We ran r²SCAN+SOC on ScPt$_{2}$Si$_{2}$(100) (P4/nmm) (film 5.8 angstroms in thickness) and found that its WF is 4.56 eV.
When Pu3Ga (Pm-3m) is calculated with r2SCAN meta-GGA (remark: not the ground state), the volume is 24.6 Å3/atom.
When a neutral Zn vacancy in Cd3ZnS2Te2 (P3m1) (32-atom cell) is calculated with BEEF-vdW (remark: doubtful), the net spin magnetic moment per cell is 0.223 μB and the largest local spin magnetic moment μ$_{spin}$ is 0.054 μB.
When a neutral Al-on-Ga antisite (site 2 of 4) in Ga4Al4P7As (P1) (32-atom cell, from the pure elements) is calculated with r2SCAN meta-GGA, the formation enthalpy is -0.46 eV.
When HgAsP(11-20) (R3m) (film 7.0 angstroms in thickness) is calculated with MACE-MPA-0 (machine-learned potential), the surface formation energy is 0.30 J/m2.
When Pd$_{2}$Se$_{3}$S (P-3m1) is calculated with rVV10, the heat of formation is -0.27 eV per atom.
When a neutral palladium-site vacancy (site 1 of 4) in MoPd$_{9}$Ag$_{2}$ (P4/mmm) (24-atom host supercell) is calculated with optB88-vdW, the DOS within ~0.4 eV of E$_{F}$ is 0.982 states/eV per atom.
When Pt$_{7}$Ag$_{4}$ (C2/m) is calculated with DFT-LDA, the DOS within ~0.4 eV of E$_{F}$ is 0.783 states/eV per atom.
When Cs$_{2}$CaI$_{4}$ (I4/mmm) is calculated with r2SCAN meta-GGA, the hole effective mass (harmonic mean over directions) is 1.824 m_0.
We ran r2SCAN meta-GGA on PbCdOCl$_{2}$(010) (P2$_{1}$/c) (film 6.0 angstroms in thickness) and found that its ionization potential is 7.19 eV.
We ran DFT (PBEsol) on a neutral Pd vacancy (site 2 of 3) in HfPd5In4 (P4/mmm) (40-atom cell) and found that its DOS within ~0.4 eV of E$_{F}$ is 0.379 states/eV per atom.
When a chlorine-on-oxygen substitution (site 4 of 4) in Ba$_{3}$Sn$_{2}$O$_{7}$ (Cmmm) (1 out of 14) is calculated with r2SCAN meta-GGA, the a-axis lattice constant is 4.156 angstrom, the length of lattice vector c is 4.135 angstrom, the mean dopant–nearest-neighbour distance is 3.371 angstrom and the relative change in volume per atom is 15.65 %.
When a neutral Cu interstitial in HfSn2Pt2S10 (P3m1) (45-atom cell) is calculated with r²SCAN+rVV10, the largest displacement magnitude among host-lattice atoms is 0.189 angstrom.
We ran r2SCAN meta-GGA on a neutral interstitial oxygen atom in TiW$_{7}$ (P4/mmm) (32-site supercell, μ_Ti at the Ti-rich limit) and found that its formation enthalpy is -0.28 eV.
When a manganese-on-cobalt substitution in BaCo$_{2}$F$_{6}$ (P-31m) (1 out of 6) is calculated with DFT (PBEsol), the calculated gap between the highest occupied and lowest unoccupied levels is 0.362 eV.
When a tin-on-gallium substitution (6-fold site) in Ga$_{2}$GeO$_{5}$ (Pnnm) (1 out of 8) is calculated with r2SCAN meta-GGA, the substitutional energy is 2.55 eV.
We ran HSE06+D3(BJ) on a neutral interstitial lithium atom in ZrPtSe$_{4}$ (C2/m) (36-atom host supercell) and found that its calculated largest gap near E$_{F}$ is 0.809 eV and its calculated gap between the highest occupied and lowest unoccupied levels is 0.000 eV.
We ran HSE06 hybrid DFT on the (100) surface of Sr2Sb2Te (I4/mmm) (6.4 Å film) (remark: doubtful) and found that its DOS within ~0.2 eV of E$_{F}$ is 0.246 states/eV per atom.
When GaSF (P3m1) is calculated with rVV10, the electron effective mass is 0.26 m_0.
We ran DFT (PBEsol) on a silver-on-zinc substitution in ZnN$_{6}$ (P1) (1 out of 4) (remark: doubtful: it relaxed to a cell whose proportions differ from the given one's by over 8%) and found that its calculated largest gap near E$_{F}$ is 2.958 eV and its calculated gap between the highest occupied and lowest unoccupied levels is 0.077 eV.
We ran HSE06 hybrid DFT on a tellurium-on-bromine substitution in CsBrF$_{6}$ (R-3m) (1 out of 4) and found that its calculated largest gap near E$_{F}$ is 1.920 eV, its calculated gap between the highest occupied and lowest unoccupied levels is 1.820 eV, its net spin magnetic moment per cell is 1 μB and its largest local spin magnetic moment μ$_{spin}$ is 0.263 μB.
We ran SevenNet-0 (machine-learned potential) on La2Pd6B (P-3m1) (remark: without LO-TO splitting) and found that its top zone-centre optical mode is 435 cm⁻¹.
We ran r2SCAN meta-GGA on In$_{5}$P$_{3}$As$_{2}$(100) (C2) (film 18.8 angstroms in thickness) and found that its ionization potential is 4.59 eV.
We ran HISS on a zinc-on-indium substitution in CaInB$_{2}$O$_{6}$ (R-3) (1 out of 4) and found that its DOS within ~0.4 eV of E$_{F}$ is 0.289 states/eV per atom.
We ran DFT (PBEsol) on SrCe$_{2}$Au$_{6}$Ge$_{6}$ (Fmmm) and found that its ρ$_{calc}$ is 10.85 g/cm3, its average nearest-neighbour interatomic distance is 2.684 angstrom, its a-axis lattice constant is 6.244 angstrom, its unit-cell parameter b is 10.41 angstrom, its length of lattice vector c is 18.71 angstrom and its Ce–neighbour distance averaged over the 16 closest atoms is 3.374 angstrom.
When Cs substituting for Ba in BaSi2 (P4332) (1 in 16) is calculated with r2SCAN meta-GGA (remark: doubtful), the substitutional energy is 2.22 eV.
We ran r2SCAN meta-GGA on Pb$_{4}$S$_{3}$Se (Pmmn) and found that its a-axis lattice constant is 4.259 angstrom, its unit-cell parameter b is 6.029 angstrom, its length of lattice vector c is 17.05 angstrom, its ρ$_{calc}$ is 7.616 g/cm3, its average nearest-neighbour interatomic distance is 2.992 angstrom and its shortest interatomic distance d$_{min}$ is 2.984 angstrom.
We ran DFT-LDA on KCaAs(100) (P4/nmm) (film 5.1 angstroms in thickness) (remark: doubtful: it includes the strain energy of another functional's geometry) and found that its surface formation energy is 0.44 J/m2.
We ran DFT (PBEsol) on In$_{4}$GaAs$_{3}$Sb$_{2}$(11-20) (R3m) (film 4.4 angstroms in thickness) and found that its surface formation energy is 0.38 J/m2.
When Cd$_{2}$Mn$_{3}$O$_{8}$ (C2/m) is calculated with PET-OMat-S (machine-learned potential) (remark: not the ground state), the volume is 11.9 Å3/atom. Experiment gives it a volume of 11.22 Å³/atom (diffraction).
When CsNaMgCdSb$_{2}$ (Cm) is calculated with r2SCAN meta-GGA, the ρ$_{calc}$ is 4.554 g/cm3, the average nearest-neighbour interatomic distance is 3.106 angstrom, the Cd–neighbour distance averaged over the 7 closest atoms is 3.016 angstrom and the Mg–neighbour distance averaged over the 7 closest atoms is 3.043 angstrom.
When BaCu2In (P63/mmc) is calculated with r2SCAN meta-GGA, the DOS within ~0.2 eV of E$_{F}$ is 0.563 states/eV per atom.